DFT results

Compound	Space group	Method	Remark	Result	experimental value
NaPtAg	F$\bar{4}$3m, no. 216	r²SCAN	-	enthalpy of formation 0.24 eV atom⁻¹	-
La2CH2	P-3m1	r²SCAN	-	mean atomic volume 17.7 Å³ per atom	-
Li$_8$N$_2$Te	I4$_1$md, no. 109	HSE06	-	total magnetic moment per atom 0.00 μ_B/atom	-
Li$_2$O$_2$	P$\bar{6}$2m, no. 189	r²SCAN	-	calculated band gap E$_g$ 2.62 eV	Li2O2 (P63/mmc): optical gap 3.0 eV (powder, 295 K, UV/Vis diffuse reflectance)
ZrNb$_3$	P4/nmm, no. 129	r²SCAN	-	mean atomic volume 19.3 Å³ per atom	-
Ti$_2$CSe	P6$_3$/mmc, no. 194	r²SCAN	-	ρ$_{calc}$ 5.78 g/cm^3; E$_{compound}$ − E$_{competing}$ phases -73 meV/atom; cohesive energy per atom 6.10 eV atom⁻¹; DOS at the Fermi level 0.28 per eV per atom	-
Mg2PtAl	P63/mmc	r²SCAN	-	mean atomic volume 17.7 Å³ per atom	-
Li$_3$NbO$_4$	C2, no. 5	PBE0	-	enthalpy of formation -2.52 eV atom⁻¹	-
ScTe$_2$O$_5$Cl	P$\bar{1}$, no. 2	r²SCAN+rVV10	without LO-TO splitting	maximum zone-center phonon frequency (no LO-TO splitting) 918 cm-1	-
SrHf$_3$S$_6$	C2/m, no. 12	r²SCAN	-	mean atomic volume 24.1 Å³ per atom	-
KNaCu$_5$P$_3$	R3m, no. 160	r²SCAN+rVV10, from the optical spectrum	-	free-carrier plasma energy 4.43 eV	-
La$_2$CI	P6$_3$/mmc, no. 194	r²SCAN	-	enthalpy of formation -0.91 eV atom⁻¹	-